MACE-MPA-0 (machine-learned potential) run on PtPdNi2Si4 (space group Pm) finished: formation energy from the elements = -0.56 eV/atom
PBE run on ordered MgSn0.5Ge0.5O3 (space group R3) finished: formation energy from the elements = -2.10 eV/atom
optB88-vdW run on TaWN2 (space group P4/mmm) finished: formation energy from the elements = -0.46 eV/atom
PBE run on Hf2Ru3N5 (space group I4/mmm) (remark: doubtful: it includes the strain energy of another functional's geometry) finished: formation energy from the elements = -0.29 eV/atom
PET-OMAD-S (machine-learned potential) run on CaGeCl4 (space group P4/nmm) (remark: doubtful: it includes the strain energy of another functional's geometry) finished: formation energy from the elements = -1.46 eV/atom
PBEsol run on MgCdZn4O6 (space group Cm) finished: formation energy from the elements = -1.59 eV/atom
LDA run on ordered Mg0.375Zn0.625O (space group Pm) finished: formation energy from the elements = -2.20 eV/atom
PBEsol run on MoPb2 (space group I4/mmm) finished: formation energy from the elements = 0.60 eV/atom
SevenNet-l3i5 (machine-learned potential) run on Mo2Ag2Cu (space group I4mm) finished: formation energy from the elements = 0.46 eV/atom
MACE-MPA-0 (machine-learned potential) run on HgSO4 (space group F-43m) finished: formation energy from the elements = -1.06 eV/atom [observed: HgSO4 (Pmn21): formation enthalpy -707.5 kJ/mol (298 K)]
rSCAN run on ordered Mg0.75Zn0.25O (space group P-6m2) (remark: doubtful: it includes the strain energy of another functional's geometry) finished: formation energy from the elements = -2.59 eV/atom
PBE run on cubic BaZrO3 (space group Pm-3m) finished: formation energy from the elements = -3.29 eV/atom [observed: formation enthalpy -1780 kJ/mol (298 K, Barin's thermochemical tables)]